thortveitite (scandium disilicate) | rev-vdW-DF2 | mean electron mass: 2.04 m_e
Rb2VW5O18 (space group Cmmm, #65) | PBE+U | lattice constant a: 7.499 Å | lattice constant b: 12.93 Å | lattice constant c: 7.736 Å
tetragonal tungsten(VI) oxide (space group P4/ncc, #130) | DFT (PBEsol) (remark: doubtful: it includes the strain energy of another functional's geometry) | energy relative to the P1 structure: -36.76 meV/atom
trigonal magnesium arsenide | DFT (PBEsol) (remark: doubtful) | mean electron mass: 0.32 m_e
MgZnO2 (space group R3m), +2.4% biaxial strain in the (0001) plane, other dimensions held | DFT (PBEsol) | computed smallest direct gap: 1.323 eV; vs experiment: MgZnO2 (alloy, P63mc): band gap 4.5 eV (film)
In4PSb3 (space group P3m1, #156), (0001)-plane biaxial strain: +1.6% | vdW-DF2 | density of states within about 0.2 eV of the Fermi level: 0.099 states/eV per atom | energy relative to the unstrained cell: 3.797 meV/atom | mean in-plane stress, positive in tension: 0.979 GPa
Ba2LaFeO6 (space group Fm-3m, #225) | DFT (PBE) | volume: 15.1 Å³/atom
CaTaFe4 (space group F-43m, #216), (001)-plane biaxial strain: +1% | DFT (PBEsol) | volume: 13.7 Å³/atom
LiBSe2 (space group Cm, #8), at a pressure of 20 GPa | DFT (PBEsol) | longest distance from Li to its first shell of neighbours: 2.354 Å | change in volume: -28.32 %
Mg2HfGeO6 (space group R3, #146), (0001)-plane biaxial strain: +2.25% | DFT (PBE) | volume: 11.2 Å³/atom
NaBa4V3O12 (space group Im-3m, #229) | r2SCAN meta-GGA | net moment: 0.00 μB/atom
baddeleyite (zirconium dioxide), (001)-plane biaxial strain: +0.75% | DFT (PBE) | lattice constant a: 5.215 Å | lattice constant b: 5.267 Å | lattice constant c: 5.333 Å | density: 5.674 g/cm³ | mean distance to the nearest neighbour: 2.100 Å | shortest distance from O to its first shell of neighbours: 2.065 Å; vs experiment: ZrO2 (P21/c): a = 5.148, b = 5.203, c = 5.316 Å (on the paper's own axes); unstrained ZrO2 (α, P21/c): density 5.68 g/cm³
Pd2GeBi (space group Cm) | DFT (PBEsol) | density of states within about 0.2 eV of the Fermi level: 0.354 states/eV per atom
rhombohedral Sb (space group R-3m), -0.75% uniaxial strain along [0001] | DFT (PBE) | mean transverse strain: 0.135 %
selenium (Se) (space group Pm-3m, #221) | DFT-LDA | density of states within about 0.2 eV of the Fermi level: 0.480 states/eV per atom | mean Fermi velocity: 16.41 10⁵ m/s
Cd5SSe4 (space group R-3m, #166) | PET-OMat-S (machine-learned potential) (remark: without LO-TO splitting) | top optical phonon: 208 cm-1
δ-WN (space group P-6m2) | DFT (PBEsol) | density of states within about 0.2 eV of the Fermi level: 0.496 states/eV per atom | mean Fermi velocity: 7.239 10⁵ m/s
In4Te2SeS (space group Cm, #8) | SCAN (remark: doubtful: it includes the strain energy of another functional's geometry) | energy of formation: -0.53 eV/atom
Ge2Bi3SbTe8, sheet, -3% biaxial strain in its plane | DFT (PBE) | ionization energy: 4.68 eV
wurtzite indium antimonide (space group P6_3mc, #186) | PET-OMAD-S+D3(BJ) (machine-learned potential) | volume: 33.3 Å³/atom; vs experiment: InSb (F-43m): volume 33.98 Å³/atom (diffraction)
Cd2MnZnS4 (space group Cm) | DFT (PBEsol) | energy of formation: -0.65 eV/atom
RhCoPt2 (space group C2/m, #12), +2% [001] uniaxial strain | DFT (PBEsol) | net moment: 0.76 μB/atom
NaLaSn2O6 (space group I-42m) | DFT (PBE) (remark: doubtful) | hole mass (harmonic mean over directions): 1.571 m_e
BiSbSeTe2, sheet | PBE+D3(BJ) | computed smallest direct gap: 1.089 eV